Simulation summary

As2B3InPSb in Pm, monoclinic by PBEsol (remark: without LO-TO splitting) → highest Γ-point phonon frequency 734 cm⁻¹
Tl3SbS3 in R3m by MS0 → average volume per atom 29.5 Å³ per atom
C4SiTaV2 in P3m1, trigonal, -2% (10-10) biaxial strain by PET-OMat-S (machine-learned potential) → E(ε) − E(0) 9.416 meV/atom, half-trace of the in-plane stress tensor (compression negative) -6.342 GPa
AlGaIn2N2Sb2 in Pm, monoclinic by r2SCAN+D4 → density of states within about 0.2 eV of the Fermi energy 0.166 states/eV per atom
RbBrCl2 in R-3m by vdW-DF-cx → computed Eg^dir 2.287 eV
CZTSe in I-42m, tetragonal, uniaxial ε_[110] = -2.4%, ε⊥ = 0 by PBEsol (remark: without LO-TO splitting) → highest Γ-point phonon frequency 233 cm⁻¹ [measured: unstrained Cu2ZnSnSe4 (I-4): highest zone-centre phonon 236 cm⁻¹ (powder, Raman)]
PtAlSn in F-43m by HSE06 → C44 43.35 GPa, Poisson's ratio (Hill) 0.365, longitudinal wave speed cL in a polycrystal 4.362 km s⁻¹, speed of sound (shear waves, polycrystal) 2.011 km s⁻¹, Debye temperature (elastic) 250.8 K
Pd3Se2 in R32, rhombohedral by MACE-MPA-0 (machine-learned potential) → bulk modulus 64 GPa
Ba2CuLiSb2 in P-6m2, hexagonal by PBEsol (remark: without LO-TO splitting) → highest Γ-point phonon frequency 380 cm⁻¹
potassium metagallate in P-3m1, trigonal by PBEsol → average volume per atom 12.2 Å³ per atom [measured: KGaO2 (Pbca): volume 15.07 Å³/atom (diffraction)]
MgPb3S4 in C2/m, monoclinic by r2SCAN+rVV10+SOC → formation energy per atom -0.86 eV atom⁻¹
CaSn2 in Cmcm, orthorhombic by PBEsol → theoretical density 5.790 g/cc, mean nearest-neighbour distance 3.147 Å, unit-cell parameter a 4.678 Å, unit-cell parameter b 15.72 Å, unit-cell parameter c 4.329 Å, average distance from the Sn site to its first coordination shell 3.220 Å